Calculated properties

[DFT-HSE06] Hf2Nb2Zn in I4/mmm: calculated band gap = 0.00 eV
[DFT-r2SCAN] β-CuCNS in R3m: volume = 17.0 Å^3/atom; vs lab value: CuCNS (Pbca): volume = 16.53 Å³/atom (diffraction)
[DFT-r2SCAN] Mn2Fe2Co in Fmmm (remark: doubtful: it relaxed to a cell whose proportions differ from the given one's by over 8%; without LO-TO splitting): highest Γ-point phonon frequency = 269 cm⁻¹
[PBEsol+DMFT] Fe2Ir4GaAl in P4/mmm: maximum dynamically screened moment of a d shell in the paramagnetic state = 2.888 μB, largest unscreened (instantaneous) d-shell local moment = 3.031 μB
[DFT-r2SCAN] LiCa4B3N6 in Im-3m, neutral point defect V_B, 28-atom supercell, referenced to the pure elements: E_form = 5.22 eV
[DFT-r2SCAN] AgS2 in Pa-3, (001) surface, 6.1 Å film: density of states within about 0.2 eV of the Fermi energy = 0.775 states/eV per atom
[DFT-HSE06] AgBSe2 (110) in I-42d, 10.0 Å slab: avg. NN distance r_NN = 2.172 Å, film thickness (nucleus to nucleus) = 9.520 Å, minimum distance between any two atoms = 1.914 Å
[DFT-r2SCAN] NaHgSe (010) in C2/m, 5.4 Å slab: surface energy per unit area = 0.24 J/m2
[WC] LiFeO3 in R-3: highest spin magnetic moment among all atomic sites = 2.151 μB
[DFT-PBEsol] Ca2Cu3Ga in P63/mmc, neutral point defect V_Ga, 36-atom supercell, referenced to the pure elements: E_form = 2.16 eV
[DFT-HSE06] V2Pd in Fmmm: calculated band gap = 0.00 eV
[DFT-HSE06] Cs2TeCl4Br2 (100) in I4/mmm, 11.3 Å slab: electron affinity χ = 3.52 eV
[SevenNet-0 (machine-learned potential)] CaAg5F8 in I-4, point defect Cl_F (2-fold site), 1/16 substitution: ΔE_sub = 0.95 eV
[HSE12s] Y3Cu2Zn4 (001) in C2/m, 15.1 Å slab: density of states within about 0.2 eV of the Fermi energy = 0.704 states/eV per atom
[HISS] AgInP2Se6 in P-31c, atomically thin sheet, layer count 2: electron affinity χ = 4.25 eV
[DFT-r2SCAN] SrCu2O3 in Cmmm, point defect Hf_Sr, 1/6 substitution: ΔE_sub = -1.06 eV